First-principles data

CaAlSiN3 (Cc), on the r2SCAN structure by HLE17 -> calculated direct band gap 4.03 eV [measured: CaAlSiN3 (alloy, Cmc21): band gap 5.0 eV]
vacancy-ordered double perovskite cesium hexabromostannate (Fm-3m, no. 225) by SCAN -> calculated direct band gap 1.74 eV